Calculated properties

HSE06 predicts that Gd3NCl6 [P-1] has a computed E_gap of 4.94 eV. HSE06 predicts that Sr2Ca(PO4)2 [R-3m] has a computed E_gap of 7.41 eV. HSE06 predicts that RbLiZn3O4 [Cm] has a computed E_gap of 3.43 eV. HSE06 gives ScAsTe [Pnma] a computed E_gap of 0.50 eV. r²SCAN predicts that Na4(O2)3 [R3c] (no spin) has a computed E_gap of 0.00 eV. HSE06 gives stannite Ag2CdGeSe4 a computed E_gap of 0.88 eV. HSE06 predicts that K2PbF4 [P21/c] has a computed E_gap of 5.57 eV. HSE06 predicts that HgCd2Te3 [Cc] has a computed E_gap of 0.95 eV. Experimentally, CrB2 (P6/mmm) has a band gap of 0 eV (a metal, no gap). r²SCAN gives AlB2-type CrB2 a computed E_gap of 0.00 eV. Measurements on SiO2 (amorphous, fused silica) find a band gap of 9.0 eV (298 K). r²SCAN gives SiO2 [Cm] a computed E_gap of 6.39 eV. HSE06 predicts that AgCuHgSiS4 [I-4] has a computed E_gap of 1.46 eV. r2SCANh gives MgCrF6 [R-3] a computed E_gap of 2.15 eV.